optB88-vdW gives vacancy-ordered double perovskite Cs2SnI6 (remark: without LO-TO splitting) an ω_max(Γ) of 149 cm⁻¹.
DFT (r2SCAN) predicts that β-GaS has a cohesive energy (E_c) of 3.67 eV/atom.
PBE+D3 gives orthorhombic Cd2SnO4 a unit-cell parameter a of 5.616 angstrom, a b of 9.999 angstrom and a unit cell dimension c of 3.219 angstrom. As measured, Cd2SnO4 (Pbam) has a = 5.546, b = 9.888, c = 3.193 Å (diffraction, on the paper's own axes).
r²SCAN+D4 gives Ni3 O6 Te1 [R3, no. 146] a compressional wave velocity v_p of 6.90 km s⁻¹, a transverse sound velocity v_t of 3.67 km s⁻¹ and a Debye temp. of 562 K.
vdW-DF2 predicts that YMnO3 [P63cm] has a calculated min. direct gap of 0.66 eV. In experiments on it, the optical gap is 1.28 eV (hexagonal, single crystal, 298 K, absorption edge).
HSE06+D3 predicts that K3Ta2AsS11 [Cc] has a unit-cell parameter a of 14.115 angstrom, a b of 12.158 angstrom, a unit cell dimension c of 9.324 angstrom and a lattice angle β of 100.42 deg.
HSE06+D3 predicts that Cl1 Fe1 O1 [Pmmn, no. 59] has an aggregate shear modulus of 26.9 GPa, an aggregate Young's modulus of 66.4 GPa, an effective isotropic Poisson ratio of 0.236, an elastic constant C11 of 160 GPa, an elastic constant C12 of 57.3 GPa and an elastic constant C13 of 12.7 GPa.
vdW-DF-cx predicts that Gd1 O3 Sc1 [Pnma, no. 62] has a ΔH_f of -3.7 eV/atom.
HSE06, changed by as much as spin-orbit coupling changes the semilocal one gives ceria (CeO2) [Fm-3m] (on the r2SCAN structure) a calculated band gap of 3.5 eV. In experiments on it, the band gap is 3.2 eV (bulk).
optB88-vdW gives O3 Pr1 Sc1 [Pnma, no. 62] a V/N of 13 Å³ per atom. When it is measured, the volume is 13.01 Å³/atom (298 K, diffraction).
r²SCANh gives AlB2-type CrB2 [P6/mmm, no. 191] a Debye temp. of 1018 K. Experiment gives it a Debye temperature of 690 K (calorimetric, low temperature, acoustic modes only convention, low-temperature heat capacity).
vdW-DF-cx predicts that zinc blende CuCl [F-43m, no. 216] has an ω_TO(Γ) of 162 cm⁻¹. In the lab, it shows a zone-centre TO phonon of 166 cm⁻¹ (zinc blende, 190 K, Raman).
DFT (PBE) gives Cs3 Cu2 I5 [Pnma, no. 62] a unit-cell parameter a of 10.482 angstrom, a b of 11.867 angstrom and a unit cell dimension c of 14.748 angstrom. Experiment gives Cs3 Cu2 I5 (Pnma) a = 10.174, b = 11.653, c = 14.362 Å (diffraction, on the paper's own axes).
PET-OMATPES (a learned potential that was trained on r²SCAN), at its own relaxed structure and not DFT's predicts that Ru2MnGe [Fm-3m] has a V/N of 13 Å³ per atom.
r²SCANh predicts that rhombohedral TiF3 has a magnetic moment per atom of 0.2 μ_B/atom.
hybrid DFT (HSE06) gives Ni2ZrAl [Fm-3m] a V/N of 14 Å³ per atom.